Calculated properties

HSE06 predicts that the (100) tetragonal AcZnPO surface (P4/nmm) (film thickness 10.2 Å) has an electron affinity χ of 2.4 eV. HISS predicts that the (010) M'-GdTaO<sub>4</sub> surface (film thickness 5.5 Å) (remark: doubtful: the k-points may have missed a band edge, or a crossing of bands) has an electron affinity χ of 2.3 eV. GGA-PBEsol gives a film, in (11-20) orientation, of RbScS<sub>2</sub> (approximately 10 Å thick, with Cs on the outermost Rb sites) an electron affinity χ of 2.4 eV. HSE06 predicts that the (100) tetragonal BeZn<sub>3</sub>Se<sub>4</sub> surface (I-42m) (film thickness 8.3 Å) has an electron affinity χ of 4.7 eV. GGA-PBEsol predicts that the (11-20) surface of CaHfO3 (R-3) (5.5 Å film) has an electron affinity χ of 2.2 eV. r²SCAN predicts that the (010) surface of HgZn2Se3 (Cc) (18.5 Å film) has an electron affinity χ of 4.5 eV. mBEEF predicts that a nanosheet of rhombohedral BiAsSe<sub>3</sub> (R3m) (1-layer slab) (remark: doubtful) has an electron affinity χ of 5.1 eV. EV93 gives a nanosheet of monoclinic SnSe (P2<sub>1</sub>/m) (1-layer slab) (remark: doubtful: the cells may differ in a second way, such as a distortion that only some of them made, so their differences needn't come from the stated change) an electron affinity χ of 2.6 eV. In the lab, SnSe (orthorhombic (GeS-type, Pnma)) shows an electron affinity of 4.03 eV ((100) face, photoemission plus optical absorption). vdW-DF2 gives the (010) monoclinic Ag<sub>2</sub>HgGeSeTe<sub>3</sub> surface (Cm) (film thickness 8.9 Å) an electron affinity χ of 4.7 eV. HSE06+D3(BJ) predicts that a nanosheet of rhombohedral YInSe<sub>3</sub> (R3m) (1-layer slab) (remark: doubtful) has an electron affinity χ of 4.2 eV. GGA-PBEsol gives the (100) surface of LiAgMoO4 (I-4) (12.6 Å film) an electron affinity χ of 4.2 eV. HSE06 predicts that the (010) surface of BiAlTe3 (P21/m) (4.1 Å film) has an electron affinity χ of 3.5 eV.